Simulation summary

orthorhombic C6H6O7 (No. 19), external pressure of 1 GPa | GW (G0W0@r2SCAN) | calculated bandgap energy 7.96 eV
cubic TiWBa2O6 (No. 225) | HSE06 | calculated bandgap energy 0.00 eV
orthorhombic PdCo6Fe (No. 25) | HSE06 | calculated bandgap energy 0.00 eV
cubic YbB12 (No. 225), with the lattice vectors of PuB12 | r2SCAN+SOC (remark: 4f levels left out) | calculated bandgap energy 0.00 eV; vs experiment: unstrained YbB12 (Fm-3m): optical gap 0.03 eV (approximate, low-temperature Kondo semiconducting state, optical conductivity)
CS2 (P42/mnm), at 4 GPa | GW (G0W0@r2SCAN) | calculated bandgap energy 4.06 eV
cubic Sc4ZnMgSe8 (No. 216), (001) biaxial strain, ε = +1% | HSE06 | calculated bandgap energy 1.46 eV
orthorhombic Mg2PN3 (No. 36), under uniaxial strain of -2.4% in the [010] direction | RS-DDH | calculated bandgap energy 5.89 eV; vs experiment: unstrained Mg2PN3 (Cmc21): band gap 5.3 eV (powder, N K-edge X-ray emission and absorption spectroscopy)
rhombohedral ZnMg7O8 (No. 166) | LDA | calculated bandgap energy 3.65 eV